Simulation summary

rhombohedral SnPb4Se4Te (R3m, #160) / optPBE-vdW / calculated smallest direct gap 0.448 eV; vs experimental value: SnPb4Se4Te (alloy, Fm-3m): band gap 0.14 eV (300 K, handbook value)